- CrB4 (Pnnm), S substituting for B (4-fold site), 6.25% S: r2SCAN meta-GGA lattice parameter along the a axis 4.792 Å, unit cell dimension b 5.480 Å, cell parameter along the c axis 2.957 Å, mean distance between the dopant and its 4 nearest neighbours 2.017 Å, relative change in mean atomic volume 6.156 %
- tetragonal GaRbF4 (#119), (1 0 0) slab, 14.8 Å film: DFT-LDA mean nearest-neighbour distance 1.962 Å, z_max − z_min of the slab's atomic positions 13.95 Å, separation of the closest pair of atoms 1.812 Å
- chalcopyrite AgGaSe2 (I-42d): GGA-PBEsol average volume per atom 24.3 A^3/atom [observed: volume 24.42 Å³/atom (diffraction)]
- ordered WTe0.25S1.75, isolated sheet: GGA-PBE (remark: doubtful: it includes the strain energy of another functional's geometry) formation energy -0.57 eV atom⁻¹
- orthorhombic NbZr2CN2 (#44), (0 1 0) slab, 9.1 Å film: GGA-PBEsol mean density of states in a window of roughly ±0.2 eV centred on E_F 0.388 states/eV per atom
- tetragonal InSc2YN4 (#139): PET-OMAD-S (machine-learned potential) (remark: without LO-TO splitting) ω_max(Γ) 546 cm⁻¹
- InSbTe3, isolated sheet: HSE06 hybrid DFT (remark: doubtful: the step to a band edge, which was taken from another method's bands, may not hold here) work function 5.11 eV
- hexagonal ZrLu2Ba (#187): GGA-PBEsol mean density of states in a window of roughly ±0.2 eV centred on E_F 1.190 states/eV per atom
- trigonal Si2CGe (#156), Sb on the Si site (Sb_Si) (3-fold site), 1 in 18: GGA-PBE lattice parameter along the a axis 3.525 Å, cell parameter along the c axis 5.950 Å, mean distance between the dopant and its 3 nearest neighbours 2.514 Å, relative change in mean atomic volume 3.588 %
- ordered InTe0.5Se0.5, P on the Te site (P_Te) in a sheet, 25% P: PBE+D4 total magnetization of the cell 1 μ_B, highest spin moment of any atom 0.189 μ_B
- monoclinic ordered Na0.5Li0.5S (#12), (0 1 0) slab, 4.6 Å film: PET-OMat-S (machine-learned potential) surface energy γ 0.33 J/m^2
- tetragonal SnPb2Se3 (#139), (1 0 0) slab, 4.3 Å film: GGA-PBEsol VBM depth below vacuum 4.74 eV